DFT results

With LDA, we obtain for BiAuCa2 (Fm-3m, no. 225) a volume of 25.2 Å³/atom.
With vdW-DF3-opt2, we obtain for AgTa2 (P4/nmm, no. 129) a volume of 17.5 Å³/atom.
Calculations on Ag2YMgSi2 (P-3m1, no. 164) with LDA yield an enthalpy of formation of -0.42 eV/atom.
With HSE06, we obtain for Zn2NiCo (I4/mmm, no. 139) a near-Fermi-level density of states (DOS, window half-width ≈ 0.4 eV) of 0.342 states/eV per atom.
With PBEsol, we obtain for Cd2Pd (I4/mcm, no. 140) an incompressibility of 68 GPa.
With LDA, we obtain for ordered Hf0.5Ti0.5V2 (F-43m, no. 216) a near-Fermi-level density of states (DOS, window half-width ≈ 0.2 eV) of 1.991 states/eV per atom.
With r²SCAN+rVV10, we obtain for LiPd2Pt (P4/mmm, no. 123) a near-Fermi-level density of states (DOS, window half-width ≈ 0.2 eV) of 0.757 states/eV per atom and an average electron speed at the Fermi level of 3.949 10⁵ m/s.
Calculations on Ag2SrBaAs2 (P-3m1, no. 164) with r²SCAN yield a volume of 26.3 Å³/atom.
With PBEsol, we obtain for Ba3SnS4 (Pmm2) (at 2 GPa) (remark: without LO-TO splitting) a maximum zone-center phonon frequency (no LO-TO splitting) of 265 cm⁻¹.
With HSE06, we obtain for Pt5Cr (P4/mmm, no. 123) a volume of 15.0 Å³/atom.
Calculations on MgGa2 (P6/mmm) with BLYP yield an enthalpy of formation of -0.06 eV/atom. Experimentally, MgGa2 (phase not stated) has a formation enthalpy of -0.11815 eV/atom (referred to solid Mg and solid Ga).
Calculations on TiTaMo2 (F-43m) with rVV10 yield a near-Fermi-level density of states (DOS, window half-width ≈ 0.2 eV) of 1.178 states/eV per atom and an average electron speed at the Fermi level of 4.957 10⁵ m/s.
With SOGGA, we obtain for AlCuCl4 (I-4, no. 82) a volume of 24.2 Å³/atom. In the lab, AlCuCl4 (Pna21) shows a volume of 25.06 Å³/atom (293 K, diffraction).
Calculations on CdI2-type HfSe2 with rev-vdW-DF2 yield a lowest optical-branch frequency at the BZ center (negative for an imaginary mode) of 94.29 cm⁻¹.
With rVV10, we obtain for TeOCl2 (Pca21, no. 29) (remark: without LO-TO splitting) a maximum zone-center phonon frequency (no LO-TO splitting) of 638 cm⁻¹.
With PBEsol, we obtain for Ga3Rh2Pd (P4/mmm, no. 123) a resistivity ρ at 300 K of 26.1 micro-ohm cm.
Calculations on NiCu2ScB (P4/mmm, no. 123) with r²SCAN yield a near-Fermi-level density of states (DOS, window half-width ≈ 0.2 eV) of 0.491 states/eV per atom.
With PET-OMAD-S (machine-learned potential), we obtain for beta-Ti4Bi2O11 (-0.5% uniaxial strain along [010]) a volume of 12.1 Å³/atom. Measurements on unstrained Ti4Bi2O11 (C2/m) find a volume of 12.24 Å³/atom (diffraction).
With TPSS, we obtain for hcp Ru (+3% uniaxial strain along [0001], other dimensions held) a computed band gap Eg of 0.00 eV. In experiments on unstrained Ru (hexagonal, P63/mmc), the band gap is 0 eV (a metal, no gap).
With PBEsol, we obtain for GaB2NAs2 (P3m1, no. 156) (at 3 GPa) a lowest optical-branch frequency at the BZ center (negative for an imaginary mode) of 103.7 cm⁻¹.
Calculations on CdCa4SrSe6 (C2/m, no. 12) with HSE06 yield a computed band gap Eg of 2.89 eV.
With r²SCAN, we obtain for PbFe2O4 spinel (remark: not the ground state) an enthalpy of formation of -1.37 eV/atom.
With HSE06, we obtain for In2Sc4Y2PN (I4/mmm, no. 139) a vt (polycrystal) of 3.526 km/s and a Debye temperature ΘD from the average sound velocity of 415.0 K.
With r²SCAN, we obtain for Sc2RuCo (Fm-3m) a lattice parameter along the a axis of 6.309 angstrom, a calculated density of 6.609 g/cm^3 and a mean NN distance of 2.732 angstrom.
Calculations on CrHf4 (I4/m, no. 87) (on the lattice of Ta4Cr) with PBEsol yield a near-Fermi-level density of states (DOS, window half-width ≈ 0.2 eV) of 1.069 states/eV per atom.
Calculations on Mg7Ga (P-6m2) with HSE06 (remark: doubtful: it includes the strain energy of another functional's geometry) yield an enthalpy of formation of -0.02 eV/atom.
Calculations on NiPtTi2Ge2 (R3m, no. 160) (+1% uniaxial strain along [0001]) with TASK yield a computed band gap Eg of 0.96 eV.
Calculations on B2PAs (P-4m2) (at 8 GPa) with HSE06 yield a volume of 12.0 Å³/atom.
Calculations on Ba4SnP (P4/mmm) with LDA yield a volume of 39.8 Å³/atom.
With r²SCAN, we obtain for CuPdPtFe (F222, no. 22) a near-Fermi-level density of states (DOS, window half-width ≈ 0.4 eV) of 0.402 states/eV per atom, an electron spin polarization in an energy window around EF of -40.39 % and a largest atomic spin magnetic moment of 3.469 μB.
With PBEsol, we obtain for MgPt2In (Pmm2) a computed band gap Eg of 0.00 eV.
Calculations on Föppl-structure LiO (-1% uniaxial strain along [11-20]) with PBEsol yield a volume of 7.9 Å³/atom. When unstrained LiO (P63/mmc) is measured, the volume is 8.37 Å³/atom (diffraction).